Computed values

Formula, Space group, Functional, Remark, Result, observed
B2 CoBe, -, GGA-PBE, -, site magnetic moment (max.) 0.40 μB; magnetic polarization J 0.25 T; absolute value of the spin polarization at E_F 59 %; ferromagnetic stabilization energy relative to the lowest competing magnetic order 9 meV per magnetic atom, -
intermetallic La₂ThAl₄, Immm, r²SCAN, -, site magnetic moment (max.) 0.17 μB; magnetic polarization J 0.06 T; absolute value of the spin polarization at E_F 48 %; ferromagnetic stabilization energy relative to the lowest competing magnetic order 11 meV per magnetic atom, -
ThCo2Si2, I4/mmm, r²SCAN, -, site magnetic moment (max.) 0.82 μB; magnetic polarization J 0.22 T; absolute value of the spin polarization at E_F 12 %, -
intermetallic Ca₂Y₃Pb₃, P6₃/mcm, GGA-PBE, -, site magnetic moment (max.) 0.05 μB; magnetic polarization J 0.03 T; absolute value of the spin polarization at E_F 37 %; ferromagnetic stabilization energy relative to the lowest competing magnetic order 4.1 meV per magnetic atom, -
ReOsSi₃ (rhenium osmium silicide), P4̄c2, r²SCAN, the magnetic order is undecided, site magnetic moment (max.) 0.31 μB; magnetic polarization J 0.11 T; absolute value of the spin polarization at E_F 6 %; ferromagnetic stabilization energy relative to the lowest competing magnetic order 3 meV per magnetic atom, -
intermetallic CoNi₂Ga₃, P3̄m1, r²SCAN, -, site magnetic moment (max.) 1.26 μB; magnetic polarization J 0.00 T; absolute value of the spin polarization at E_F 0.0 %; ferromagnetic stabilization energy relative to the lowest competing magnetic order -9 meV per magnetic atom, -
Heusler Co₂TaSn, -, r²SCAN, -, site magnetic moment (max.) 1.45 μB; magnetic polarization J 0.60 T; absolute value of the spin polarization at E_F 90 %; ferromagnetic stabilization energy relative to the lowest competing magnetic order 44.3 meV per magnetic atom, -
Co₂Ni₃RuP₃ (cobalt nickel ruthenium phosphide), Amm2, r²SCAN, the magnetic order is undecided, site magnetic moment (max.) 0.18 μB; magnetic polarization J 0.00 T; absolute value of the spin polarization at E_F 0.0 %; ferromagnetic stabilization energy relative to the lowest competing magnetic order -0.8 meV per magnetic atom, -
CeZr₂Sb (cerium zirconium antimonide), Cmcm, r²SCAN+rVV10, the magnetic order is undecided, site magnetic moment (max.) 1.24 μB; magnetic polarization J 0.00 T; absolute value of the spin polarization at E_F 0.0 %; ferromagnetic stabilization energy relative to the lowest competing magnetic order -1.1 meV per magnetic atom, -
intermetallic Sr₃GdAl₈, R3m, r²SCAN, the magnetic order is undecided, site magnetic moment (max.) 7.28 μB; magnetic polarization J 0.00 T; absolute value of the spin polarization at E_F 0.0 %; ferromagnetic stabilization energy relative to the lowest competing magnetic order -3 meV per magnetic atom, -
NpO3, I4/mcm, r²SCAN, -, site magnetic moment (max.) 0.93 μB; magnetic polarization J 0.00 T; ferromagnetic stabilization energy relative to the lowest competing magnetic order -21.6 meV per magnetic atom, -
LaEuAsSe, P4/mmm, r²SCAN+rVV10, the magnetic order is undecided, site magnetic moment (max.) 6.77 μB; magnetic polarization J 0.71 T; absolute value of the spin polarization at E_F 80 %; ferromagnetic stabilization energy relative to the lowest competing magnetic order 2 meV per magnetic atom, -
Ag₂Sb₂O₇, R3̄m, r²SCAN, -, site magnetic moment (max.) 0.67 μB; magnetic polarization J 0.00 T; absolute value of the spin polarization at E_F 0.0 %, -
BiRu₂Mo₄Se₈ (bismuth ruthenium molybdenum selenide), P1̄, r²SCAN+rVV10, the magnetic order is undecided, site magnetic moment (max.) 0.07 μB; magnetic polarization J 0.01 T; absolute value of the spin polarization at E_F 17 %, -
ThHfSi (thorium hafnium silicide), I4/mmm, r²SCAN, the magnetic order is undecided, site magnetic moment (max.) 0.10 μB; magnetic polarization J 0.07 T; absolute value of the spin polarization at E_F 9 %; ferromagnetic stabilization energy relative to the lowest competing magnetic order 1.3 meV per magnetic atom, -
cubic NpPd₃, -, r²SCAN, -, site magnetic moment (max.) 3.34 μB; magnetic polarization J 0.00 T; absolute value of the spin polarization at E_F 0.0 %; ferromagnetic stabilization energy relative to the lowest competing magnetic order -28 meV per magnetic atom, "ordered moment = 2 μB (for Np, neutron diffraction)"
Ba2AlGe, Pmmn, r²SCAN+rVV10, -, site magnetic moment (max.) 0.10 μB; magnetic polarization J 0.07 T; absolute value of the spin polarization at E_F 8 %; ferromagnetic stabilization energy relative to the lowest competing magnetic order 13.3 meV per magnetic atom, -
Th₂PaSbO₅, P4/nmm, r²SCAN+rVV10, the magnetic order is undecided, site magnetic moment (max.) 0.56 μB; magnetic polarization J 0.00 T; absolute value of the spin polarization at E_F 0.0 %, -
intermetallic CaNi₄Cu₂, P4₂/mnm, r²SCAN, -, site magnetic moment (max.) 0.46 μB; magnetic polarization J 0.20 T; absolute value of the spin polarization at E_F 65 %; ferromagnetic stabilization energy relative to the lowest competing magnetic order 7.8 meV per magnetic atom, -
intermetallic GdNi₄Au, F4̄3m, r²SCAN, -, site magnetic moment (max.) 7.10 μB; magnetic polarization J 0.77 T; absolute value of the spin polarization at E_F 74 %, -
FeBrCl, P2221, r²SCAN+rVV10, -, site magnetic moment (max.) 3.34 μB; magnetic polarization J 0.00 T, -
ScNi₂SiC, Cmcm, r²SCAN, -, site magnetic moment (max.) 0.09 μB; magnetic polarization J 0.06 T; absolute value of the spin polarization at E_F 1 %; ferromagnetic stabilization energy relative to the lowest competing magnetic order 1 meV per magnetic atom, -
Eu₂BN₂Cl, R3̄m, r²SCAN, the magnetic order is undecided, site magnetic moment (max.) 6.69 μB; magnetic polarization J 1.38 T; absolute value of the spin polarization at E_F 100 %; ferromagnetic stabilization energy relative to the lowest competing magnetic order 0.0 meV per magnetic atom, -
AmFeC₂ (americium iron carbide), Amm2, r²SCAN, -, site magnetic moment (max.) 6.07 μB; magnetic polarization J 1.08 T; absolute value of the spin polarization at E_F 55 %; ferromagnetic stabilization energy relative to the lowest competing magnetic order 40 meV per magnetic atom, -